HgTe (P6422, hexagonal)
functional: DFT-PBEsol
remark: without LO-TO splitting
highest phonon wavenumber at q = 0 (without LO–TO splitting): 150 1/cm
lab value: HgTe (zinc blende, F-43m): highest zone-centre phonon = 116 cm⁻¹ (film, 1.5 K, resonant Raman scattering)

Sb4Al2P3As3 (P3m1, trigonal), external pressure of 4 GPa
functional: PET-OMAD-S+D3(BJ) (machine-learned potential)
atomic volume: 23.7 Å3/atom

InSc3O6 (R3, rhombohedral), -2% (0001) biaxial strain
functional: DFT-PBE
strain perpendicular to the (0001) plane: 1.894 %

HfZrCN (P4/mmm, tetragonal), external pressure of 4.5 GPa
functional: DFT-r2SCAN
remark: without LO-TO splitting
highest phonon wavenumber at q = 0 (without LO–TO splitting): 556 1/cm